Calculated properties

| formula | symmetry | system | theory | remark | result | expt. |
|---|---|---|---|---|---|---|
| SiGe | P63/mmc, #194 | - | GGA-PBE | doubtful | density of electronic states g(E) within roughly 0.2 eV on either side of the Fermi level 0.348 states/eV per atom; avg. Fermi velocity vF 11.68 10⁵ m/s | - |
| AlInMnNi | P4/mmm | +3% biaxial strain in the (001) plane, other dimensions held | GGA-PBEsol | - | total magnetic moment per atom 0.7 μB per atom | - |
| caesium peroxide | Immm, #71 | - | GGA-PBEsol | without LO-TO splitting | highest Γ-point phonon frequency 837 cm^-1 | highest zone-centre phonon 742.5 cm⁻¹ (powder, Raman) |
| niobium(IV) oxide | - | isolated sheet, uniaxial strain of -0.8% parallel to the shortest primitive vector | GGA-PBEsol | doubtful: the cells may differ in a second way, such as a distortion that only some of them made, so their differences needn't come from the stated change | average nearest-neighbor distance 2.016 Å; minimum first-shell coordination distance d_min of O 2.016 Å; maximum first-shell bond length around oxygen 2.092 Å; transverse in-plane strain ε_trans 0.896 % | - |
| Mg2TiSn3O10 | Cm | +0.75% biaxial strain in the (001) plane | MACE-MPA-0 (machine-learned potential) | - | strain energy per atom 1.346 meV atom⁻¹; average of the two in-plane principal stresses (tension taken as positive) 2.180 GPa | - |
| GeSiO4 | P21 | +1% biaxial strain in the (001) plane | HSE06@PBE | - | computed E_gap 6.2 eV | - |
| Fe2SiP | Pmc21, #26 | magnetic ordering: ferromagnetic | GGA-PBEsol | doubtful: it includes the strain energy of another functional's geometry | ΔEf -0.6 eV atom⁻¹ | - |
| wurtzite ZnSe | P63mc | started as wurtzite | GW (G0W0 from PBE) | - | computed E_gap 2.2 eV | band gap 2.8 eV (wurtzite, 300 K, direct) |